Calculated properties

monoclinic TiO₂ (titanium(IV) oxide) (C2/m, No. 12) was studied in r²SCANh, where its volume equals 12 Å³ per atom. In the lab, TiO2 (P42/mnm) shows a volume of 10.38 Å³/atom (diffraction).
Within r²SCAN, tetragonal Ce₄O₅ (I4/m, No. 87) is found to have a volume of 17 Å³ per atom.
Within r²SCAN+U, triclinic W₈MnCu₆PbO₃₂ (P1, No. 1) is found to have a volume of 12 Å³ per atom.
Within r²SCAN+rVV10, orthorhombic Mg₂KCsF₆ (Cmcm, No. 63) is found to have a volume of 14 Å³ per atom.
orthorhombic AlTaGe (Cmcm, No. 63) was studied in PBEsol, where its volume equals 16 Å³ per atom.
Within r²SCAN, tetragonal Mg₁₄GdLiSe₁₆ (I4/mmm, No. 139) is found to have a volume of 21 Å³ per atom.
full-Heusler Co₂ScGe was studied in r²SCAN, where its volume equals 13 Å³ per atom.
orthorhombic BeSe (beryllium selenide) (Pmna, No. 53) was studied in r²SCANh, where its volume equals 18 Å³ per atom.
Sr7EuMg8O16 (Pm) was studied in r²SCAN, where its volume equals 13 Å³ per atom.
rhombohedral ZnLuAsO (R-3m, No. 166) was studied in HSE06, where its volume equals 17 Å³ per atom.
Within r²SCAN, monoclinic Ti₁₁Sc₅BiPbO₃₂ (Cm, No. 8) is found to have a volume of 13 Å³ per atom.
Within r²SCAN+rVV10, orthorhombic W₁₀Ta₅Rb₄N₂₀ (Pmm2, No. 25) is found to have a volume of 12 Å³ per atom.